Calculations on MgY<sub>2</sub>SiO<sub>6</sub> in R-3, No. 148 with HSE06 yield an average volume per atom of 10.2 Å³ per atom.
With HSE06, we obtain for Na2SiSeO6 in R3 (+1.5% biaxial strain in the (11-20) plane) an average volume per atom of 10.8 Å³ per atom.
Calculations on Rh5Co in P4/mmm (at 3 GPa) with PBEsol yield an average volume per atom of 12.9 Å³ per atom.
Calculations on TiPdCuIn in F-43m, No. 216 with OFR2 yield an average volume per atom of 15.5 Å³ per atom.
Calculations on In5AlP6 in P3m1 with GFN1-xTB (tight binding) yield an average volume per atom of 25.7 Å³ per atom.
With PET-MAD-S 1.6 (machine-learned potential), we obtain for KSbSe<sub>2</sub> in C2/c, No. 15 an average volume per atom of 33.5 Å³ per atom. In the lab, KSbSe2 (P-1) shows a volume of 30.48 Å³/atom (diffraction).
Calculations on TiSi2-type RuAl<sub>2</sub> (-1% isotropic strain within the (100) plane) with LDA yield an average volume per atom of 13.2 Å³ per atom.
Calculations on Hf<sub>2</sub>OSe in R3m, No. 160 with optB88-vdW yield an average volume per atom of 15.5 Å³ per atom.
With vdW-DF3-opt1, we obtain for KNaZnTe<sub>2</sub> in I-4m2, No. 119 an average volume per atom of 30.2 Å³ per atom.
With PBEsol, we obtain for CsNa₂CeCl₆ in R3 an average volume per atom of 30.1 Å³ per atom.
Calculations on Rb2LiIrBr6 in P-3m1 with PBEsol yield an average volume per atom of 29.6 Å³ per atom.
With PBEsol, we obtain for In<sub>4</sub>P<sub>3</sub>Bi in P-43m, No. 215 an average volume per atom of 28.2 Å³ per atom.
With rVV10, we obtain for LiI in P-3m1 an average volume per atom of 31.9 Å³ per atom. As measured, LiI (Fm-3m) has a volume of 27.00 Å³/atom (diffraction).
Calculations on SbN<sub>9</sub> in R-3, No. 148 (under 8 GPa) with PET-OMat-S+D3(BJ) (machine-learned potential) yield an average volume per atom of 11.7 Å³ per atom.
With LDA, we obtain for Ti<sub>2</sub>MoPd<sub>3</sub>Ge<sub>3</sub> in Amm2, No. 38 an average volume per atom of 14.8 Å³ per atom.
Calculations on PdIn in Pm-3m, No. 221 (under uniaxial strain of +2.25% in the [111] direction) with MACE-MPA-0 (machine-learned potential) yield an average volume per atom of 18.0 Å³ per atom.
Calculations on ZnCdHg2SeTe3 in Pmm2 with PBEsol yield an average volume per atom of 31.1 Å³ per atom.
Calculations on LiNbO3-type MgSiO<sub>3</sub> (under 1.5 GPa) with rigid-ion Morse (force field) yield an average volume per atom of 8.8 Å³ per atom. Measurements on MgSiO3 (Pbca) at ambient pressure find a volume of 10.42 Å³/atom (diffraction).
With HSE06, we obtain for ScHf3C2S2 in P3m1 an average volume per atom of 14.9 Å³ per atom.
Calculations on LaAlB2O6 in R-3 with SevenNet-0 (machine-learned potential) yield an average volume per atom of 10.7 Å³ per atom.
Calculations on BeZnTe<sub>2</sub> in P-4m2, No. 115 (under uniaxial strain of +1.5% in the [001] direction) with r²SCAN yield an average volume per atom of 25.7 Å³ per atom.
With PET-OMat-S (machine-learned potential), we obtain for chalcopyrite AgAlSe2 in I-42d (+1% uniaxial strain along [001]) an average volume per atom of 25.3 Å³ per atom. When unstrained AgAlSe2 (I-42d) is measured, the volume is 23.83 Å³/atom (diffraction).
Calculations on AgZn<sub>2</sub>AlSeS<sub>3</sub> in Cm, No. 8 with r²SCAN yield an average volume per atom of 21.1 Å³ per atom.
With HSE12s+SOC, we obtain for BaScAu2 in P4/mmm an average volume per atom of 24.6 Å³ per atom.
With LDA, we obtain for SiGeS<sub>2</sub>Se<sub>2</sub> in P1, No. 1 an average volume per atom of 23.1 Å³ per atom.
Calculations on MoNi<sub>2</sub>P<sub>2</sub> in P-3m1, No. 164 with MACE-MPA-0 (machine-learned potential) yield an average volume per atom of 13.0 Å³ per atom.
Calculations on BaSr<sub>2</sub>S<sub>3</sub> in Immm, No. 71 with r²SCAN yield an average volume per atom of 31.1 Å³ per atom.
With HSE06, we obtain for MgZnSe2 in R-3m an average volume per atom of 19.7 Å³ per atom.
With r²SCAN+rVV10, we obtain for Mg<sub>2</sub>Ni<sub>3</sub>Si in R-3m, No. 166 an average volume per atom of 12.8 Å³ per atom.
With r²SCAN, we obtain for KScO2 in P63/mmc an average volume per atom of 13.7 Å³ per atom.
Calculations on V<sub>3</sub>Ta<sub>2</sub>WC<sub>6</sub> in P4mm, No. 99 with SevenNet-0 (machine-learned potential) yield an average volume per atom of 10.1 Å³ per atom.
Calculations on ordered Rb<sub>0.75</sub>K<sub>0.25</sub>I in Cmmm, No. 65 (-1% isotropic strain within the (001) plane) with PBEsol yield an average volume per atom of 46.6 Å³ per atom.